DFT results

Ag6HgSiSe6 in Pmn2_1, no. 31 by r2SCAN+rVV10 => shear modulus 13 GPa, Young's modulus 36 GPa
Pd6CuZn2(001) surface in P4_2/mnm, no. 136 by r2SCAN meta-GGA => work function 4.77 eV
SC16 GaAs in Pa-3, (201) surface by r2SCAN+rVV10 => surface energy 0.86 J/m2; vs observed: GaAs (F-43m): surface energy = 0.76 J/m² (single crystal, (110) face, double cantilever beam)
Ag2CdGeTe2Se2 in C2, no. 5 by HSE06+D3 => calculated band gap 0.87 eV
LiZn2Ga(001) surface in Pmmn, no. 59 by r2SCAN meta-GGA => adsorption energy of whole CH4 in r2SCAN -0.10 eV
NiAs-type platinum monobismuthide in P6_3/mmc, no. 194 by r2SCAN+rVV10 => mean energy of a set of vacancies 1.16 eV
Cu15Ge4 in I-43d, no. 220 by r2SCAN meta-GGA => volume 12.3 Å³/atom
VW2MnB4 in Pmm2 by r2SCAN meta-GGA => density 11.15 g/cm³, energy above competing phases 18 meV/atom, cohesive energy 6.63 eV/atom, states at Fermi level 0.33 per eV per atom
zinc-blende gallium(III) phosphide(110) surface by HSE06, as a correction to r2SCAN+rVV10 => ionisation energy by HSE06 5.72 eV, electron affinity by HSE06 at the most stable face 3.51 eV; vs observed: ionisation energy = 6.01 eV ((110) face), electron affinity = 3.45 eV (single crystal, (110) face, cleaved surface, approximate preliminary value, photoemission)
SrNb6O16(011) surface in Amm2, no. 38 by r2SCAN meta-GGA (remark: may be polar) => surface energy 0.89 J/m2
In8Te12S3 in C2/c, no. 15, neutral indium-site vacancy by r2SCAN+rVV10 => change of the net moment by a vacancy 0.95 μB
Ag3Sn2Te4(021) surface in C2/c, no. 15 by r2SCAN+rVV10 => surface energy 0.41 J/m2
Sc2Zr in C2/m, no. 12 by r2SCAN meta-GGA => bulk modulus 68 GPa
MnFeAl2 in P4/mmm, no. 123, spin-unpolarized by r2SCAN meta-GGA => energy of formation 0.05 eV/atom
La3SbS6 in P2_1, no. 4 by a fit to the RPA's screening (on r2SCAN's bands) => inverse range of the screening 1.24 Å⁻¹
SrCaPb in Pnma, no. 62 by HSE06+D3 => calculated band gap 0.53 eV
Ir2Si in Pnma, (210) surface by DFT (PBEsol) => surface energy 2.31 J/m2
calcium pyroantimonate in Imma, no. 74, neutral calcium-site vacancy, Ca-rich growth conditions by r2SCAN meta-GGA => defect formation energy 10.45 eV
YCu3O4 in Pm-3n by r2SCAN meta-GGA => energy of formation -1.62 eV/atom
CuAl2S4(310) surface in Fd-3m, no. 227 by r2SCAN meta-GGA (remark: perhaps lowered by a distortion) => surface energy 0.50 J/m2
Mn3Ga4 in P4/mmm, no. 123 by r2SCAN meta-GGA => bulk modulus 80 GPa
Bi3AsTe3(101) surface in P2_1/m, no. 11 by r2SCAN+rVV10 => surface energy 0.25 J/m2
body-centered cubic silver orthophosphate(110) surface by DD-RSH-CAM, as a correction to r2SCAN (remark: the crystal distorts in a learned potential) => electron affinity by DD-RSH-CAM 4.12 eV, ionisation energy by DD-RSH-CAM at the most stable face 7.26 eV
InSb3Te6 in R3m, no. 160 by HSE06+D3 => density 6.93 g/cm³, energy above competing phases 4 meV/atom